DFT results

rutile NiF2 [P42/mnm, tetragonal] was studied in HSEsol, where its cell volume per atom equals 11 Å^3/atom. In the lab, NiF2 (P42/mnm) shows a volume of 11.11 Å³/atom (diffraction).